First-principles data

compound  symmetry  case  functional  result  experiment
Ag1 Bi1 Zn1  C2/m, No. 12  under biaxial strain of +2.4% in the (010) plane, other dimensions fixed  HSE  calculated electronic band gap 0.00 eV  -
K2PbAs2  Ibam  -  r²SCAN  calculated E_g (direct) 0.789 eV  -
orthorhombic iron disilicide  -  -  r2SCAN+rVV10  orientationally averaged effective hole mass (harmonic average) 0.262 m_0  hole mass = 0.9 m_e (multi-band fit to Udono's measured conductivity)
ordered Hf₀.₅Ti₀.₅Nb₀.₅Ta₀.₅C₂  P1̄, No. 2  -1.6% (100) biaxial strain  HSE12  calculated electronic band gap 0.00 eV  -